Computed values

Mg6NiGa2 (P-62m) by DFT (r2SCAN) → theoretical VBM–CBM gap 0.00 eV
WTe3 (Cmcm), on the lattice of NbTe3 by HISS+SOC → theoretical VBM–CBM gap 0.00 eV
rhombohedral Ge₃SbO₄F₃ (R3) by hybrid DFT (HSE06) → theoretical VBM–CBM gap 3.71 eV
triclinic C₂₄H₂₀ClNO₂S₂ (P-1) by rev-vdW-DF2 → theoretical VBM–CBM gap 0.79 eV
delta-Ga₂O₃ by hybrid DFT (HSE06) → theoretical VBM–CBM gap 4.26 eV [measured: Ga2O3 (beta, monoclinic, C2/m): band gap = 4.6 eV (powder, 300 K, diffuse reflectance)]
trigonal Pb₂SnSSe₂ (P-3m1) by AM05 (remark: doubtful: the gap is so narrow that the bands may be crossed or inverted) → theoretical VBM–CBM gap 0.09 eV
monoclinic C₂H₆Zn (P2₁/c), on the lattice of C2H6Cd by CAM-B3LYP → theoretical VBM–CBM gap 8.35 eV
triclinic Ti₁₀ON (P-1), -1% uniaxial strain along [001] by hybrid DFT (HSE06) → theoretical VBM–CBM gap 0.00 eV
orthorhombic Cs₂RbTaS₂Se₂ (Fmm2) by vdW-DF-cx → theoretical VBM–CBM gap 2.50 eV
Mg2AgO6I (R3), R3 order with 25% unlike pairs by hybrid DFT (HSE06) → theoretical VBM–CBM gap 2.20 eV
hexagonal intermetallic BaRh₃Cu₂ (P6/mmm) by DFT (PBEsol) → theoretical VBM–CBM gap 0.00 eV
Ti2AlC MAX phase (P63/mmc), +4.5% biaxial strain in the (10-10) plane by optPBE-vdW → theoretical VBM–CBM gap 0.00 eV [measured: unstrained Ti2AlC (MAX phase, P63/mmc): band gap = 0 eV (a metal, no gap)]
cubic intermetallic Co₂Sn₃Pb (Pn-3m) by SCAN+rVV10 → theoretical VBM–CBM gap 0.00 eV
monoclinic indium gallium aluminum phosphide (In₃Ga₂AlP₆) (Pm), +6.75% shear strain between [010] and [100] by GW (G0W0 from PBEsol) → theoretical VBM–CBM gap 1.49 eV
monoclinic CaTeF₆ (C2/m) by HSE12 → theoretical VBM–CBM gap 6.13 eV
tetragonal intermetallic VCo₄Ga₃ (I4/mmm) by r2SCAN+rVV10 → theoretical VBM–CBM gap 0.00 eV